AuF [I41/amd] by r²SCAN (remark: doubtful) -> electron band mass 1.46 m_e
wolframite-type NiWO4, ε_biax = -2% in the (001) plane by HSE (remark: not the ground state) -> magnetic moment 0.33 Bohr magnetons per atom
Sn3SSe5 [R3] by r²SCAN+rVV10 -> direction-averaged hole mass mh (harmonic mean) 0.988 m_e
frankdicksonite (BaF2) by PBE0 -> calculated Eg^dir 9.777 eV; vs experiment: smallest direct gap = 11.0 eV (far-UV reflectance)
K2InBr5 [C2] by MACE-MPA-0 (machine-learned potential) (remark: without LO-TO splitting) -> ω_max(Γ) 207 cm⁻¹
rock-salt BaO, at 8 gigapascals by r²SCAN -> static dielectric constant ε0 35.4; vs experiment: BaO (Fm-3m) at ambient pressure: static permittivity = 34 (298 K)
Pb3ZnSe4 [Amm2] by optB86b-vdW (remark: doubtful: it includes the strain energy of another functional's geometry) -> ΔEf -0.49 eV per atom
Ta2Ru [P-3m1] by GGA-PBEsol -> ΔEf -0.28 eV per atom
TeO2 [C2], at 1.5 gigapascals by GGA-PBEsol -> lattice parameter a 6.959 angstrom, unit cell dimension b 4.635 angstrom, cell length c 5.325 angstrom, calculated density 6.190 g/cm^3, mean NN distance 1.940 angstrom, maximum first-shell bond length around oxygen 2.001 angstrom; vs experiment: TeO2 (phase not stated) at ambient pressure: density = 5.91 g/cm³ (one of two forms listed, form not named)
Al3N2P [I-4m2] by r²SCAN -> atomic volume 13.2 Å3/atom
SrMgAu2Si2 [P-3m1] by HSE -> lowest optical phonon frequency at Γ (imaginary shown as negative) 59.55 cm⁻¹
Hf4CN3 [Cmmm] by HSE -> average DOS within approximately ±0.2 eV of the Fermi level 0.217 states/eV per atom